First-principles data

Tc(SeO3)2 [#205] by r2SCAN -> largest atomic moment 1.69 μB, magnetisation 0.00 T, lead of parallel spins over the best other order -25 meV per magnetic atom
YBiSe3 [#11] by r2SCAN+rVV10 -> net moment 0.00 μB per atom
KAgC2 [#123] by r2SCAN+rVV10 -> shear modulus 16 GPa, Young's modulus 42 GPa
LiGdCuBr5 [#82] by r2SCAN+rVV10 -> energy of formation -1.51 eV per atom
AcTiO3 [#167] by r2SCAN (remark: the magnetic order is undecided) -> largest atomic moment 0.65 μB, magnetisation 0.18 T, size of the spin polarisation at Fermi level 95 %, lead of parallel spins over the best other order 2 meV per magnetic atom
Li2BaGeSe4 [#121] by PBE -> density 4.26 g/cm³, energy above competing phases -33 meV/atom, cohesive energy 3.58 eV/atom [experimental value: density = 4.431 g/cm³ (tetragonal, calculated from X-ray cell)]
Cs6RbS3 [#148] by PBE -> computed band gap 0.32 eV
ZrTe3 [#11] by r2SCAN+rVV10 -> net moment 0.00 μB per atom
Cs2MgBr2Cl2 [#62] by HSEsol -> energy of formation -1.99 eV per atom
K2MgCrF6 [#123], transition: Néel by r2SCAN+U fit to orders -> Curie-Weiss temperature by the fit to orders -31 K
LiBF4 [#88] by r2SCAN -> density 2.42 g/cm³, energy above competing phases 33 meV/atom, cohesive energy 5.02 eV/atom [experimental value: LiBF4 (orthorhombic): density = 1.967 g/cm³]
SrPtGe2As [#107] by r2SCAN -> net moment 0.00 μB per atom
Sc2Ni3Be7 [#191] by r2SCAN -> energy of formation -0.27 eV per atom
RbGdTe2S [#12] by a learned potential, which relaxed it where DFT didn't -> volume, as a learned potential alone relaxes it 33.40 Å³ per atom, formation energy, as a learned potential alone relaxes it -1.399 eV per atom, energy above rivals, as a learned potential alone relaxes it 110 meV per atom
RbLiHfO3 [#63] by r2SCANh -> energy of formation -2.79 eV per atom
YAuIn [#216] by r2SCAN -> volume 25.5 Å³ per atom [experimental value: YAuIn (P-62m): volume = 22.24 Å³/atom (diffraction)]